Q: What does r2SCAN meta-GGA give for cubic Be3MgTe4 (space group P-43m)?
A: The lowest zone-centre optic mode frequency (negative when imaginary) is 82.59 cm^-1.

Task: estimate the GAM result for tetragonal Ba2Zn2AsSbF2 (space group P4mm) (uniaxial strain ∥ [100]: -1.5%).
Answer: strain energy per atom 1.370 meV atom⁻¹ and stress along the uniaxial loading direction (positive for tension) -1.139 GPa

Q: What does HSE06 hybrid DFT give for Sr9Te2Se (space group C2/m)?
A: The atomic volume is 48 Å³/atom.

Task: estimate the AM05 result for rhombohedral NaRhF6 (space group R-3) ((0001) plane strained biaxially by -1.6%).
Answer: electronic density of states near the Fermi level (within about 0.2 eV) 0.884 states/eV per atom, spin polarisation of the electronic states near the Fermi level -99.95 % and highest spin moment of any atom 1.115 μB

Q: What does optB88-vdW give for wolframite-type NiMoO4 ((010) plane strained biaxially by -1%) (remark: not the ground state)?
A: The highest spin moment of any atom is 1.514 μB.
Measurements on unstrained NiMoO4 (C2/m) find an ordered moment of 1.62 μB (for Ni, 1.5 K, neutron powder diffraction).

Task: estimate the GGA-PBEsol result for Ga3Al2AsSb4 (space group Imm2) (+1.5% uniaxial strain along [010], other dimensions held).
Answer: calculated energy band gap 0.2 eV

Task: estimate the DFT-LDA result for tetragonal YCoAl5 (space group P4/mmm) (uniaxial strain ∥ [100]: +3%).
Answer: electronic density of states near the Fermi level (within about 0.2 eV) 0.282 states/eV per atom

Task: estimate the DD-r2SCANH result for monoclinic MgZn4Te2Se3 (space group Cm).
Answer: calculated smallest valence-to-conduction band gap at the same k-point 2.658 eV

Q: What does TPSSh give for monoclinic K2CoF2Br2 (space group C2/m) ((001) plane strained biaxially by +2%)?
A: The highest spin moment of any atom is 2.668 μB.

Q: What does evGW0@r2SCAN give for orthorhombic MgSiO3 (space group Ibam) (applied [001]–[010] shear of +1.12%)?
A: The calculated energy band gap is 7.6 eV.
Experiment gives unstrained MgSiO3 (enstatite, Pbca) a band gap of 8.8 eV (300 K, normal-incidence specular reflectance).

Q: What does r2SCAN meta-GGA give for cubic Cu3TaS4 (space group P-43m)?
A: The E_form is -0.7 eV per atom.

Q: What does N12-SX give for D019 TiAl3 (remark: doubtful: it includes the strain energy of another functional's geometry)?
A: The energy relative to the I4/mmm phase is 82.34 meV atom⁻¹.

Task: estimate the r2SCAN meta-GGA result for tetragonal ZrRuCu2 (space group P4/mmm).
Answer: E_form -0.2 eV per atom

Q: What does GGA-PBEsol give for orthorhombic HgSnBiAs (space group I2_12_12_1)?
A: The atomic volume is 32 Å³/atom.

Task: estimate the r2SCAN+rVV10 result for NbTaAl2 (space group Cmmm) (remark: doubtful).
Answer: mean Fermi velocity ⟨v_F⟩ 4.952 10⁵ m/s

Q: What does GGA-PBEsol give for tetragonal Ti2Ir (space group I4/mmm) (remark: without LO-TO splitting)?
A: The top zone-centre optical mode is 358 cm^-1.

Task: estimate the HSE06 hybrid DFT result for rhombohedral Zr2Co3Al (space group R-3m) (remark: without LO-TO splitting).
Answer: top zone-centre optical mode 440 cm^-1

Task: estimate the HISS result for SnSeTe (space group P-3m1) (-1.5% biaxial strain in the (0001) plane).
Answer: calculated energy band gap 0.0 eV

Q: What does HSE06 hybrid DFT give for tetragonal Zn2Sc2Zr (space group I4/mmm) (remark: without LO-TO splitting)?
A: The top zone-centre optical mode is 199 cm^-1.

Q: What does GGA-PBEsol give for BaRu2P2 (space group I4/mmm)?
A: The atomic volume is 19 Å³/atom.

Task: estimate the SevenNet-l3i5 (machine-learned potential) result for tetragonal SrZnO2 (space group P4/mmm).
Answer: B_0 97 GPa

Task: estimate the HSE06 hybrid DFT result for cubic NbOsP (space group F-43m).
Answer: calculated energy band gap 0.9 eV

Q: What does DFT-LDA give for trigonal Ga3AlN2P2 (space group P3m1) (uniaxial strain ∥ [11-20]: +1.5%)?
A: The electronic density of states near the Fermi level (within about 0.2 eV) is 0.085 states/eV per atom.

Q: What does GGA-PBEsol give for trigonal Zn6SSe2Te3 (space group P3m1)?
A: The atomic volume is 25 Å³/atom.

Q: What does GGA-PBEsol give for rhombohedral RbLi2BiCl6 (space group R-3)?
A: The c33 is 22.96 GPa, the c44 is 5.19 GPa, the VRH Poisson's ratio is 0.284, the polycrystalline longitudinal sound velocity is 2.914 km/s, the transverse acoustic velocity v_T in polycrystalline form is 1.600 km/s and the θ_D from the mean sound velocity is 172.2 K.

Q: What does TM give for Mg2Zn3S5 (space group R3m) (remark: doubtful: it includes the strain energy of another functional's geometry)?
A: The E_form is -1.0 eV per atom.

Q: What does MACE-MPA-0 (machine-learned potential) give for Ti3S (space group Cmcm)?
A: The E_form is -0.8 eV per atom.

Q: What does HSE06 hybrid DFT give for monoclinic LaLuNb2O8 (space group Cm) ((001) plane strained biaxially by -2%)?
A: The calculated energy band gap is 4.5 eV.

Q: What does r2SCAN+rVV10 give for Cd4HgS5 (space group I-4m2) (remark: doubtful: it includes the strain energy of another functional's geometry)?
A: The E_form is -0.7 eV per atom.

Task: estimate the HSE06 hybrid DFT result for cubic AgSnBi (space group F-43m) (remark: without LO-TO splitting).
Answer: top zone-centre optical mode 104 cm^-1

Task: estimate the DFT-LDA result for rhombohedral Rb2AuBr (space group R-3m) (at the lattice parameters of Rb2AuCl).
Answer: calculated energy band gap 2.7 eV

Task: estimate the BEEF-vdW result for cubic TiRuCoGa (space group F-43m).
Answer: atomic volume 13 Å³/atom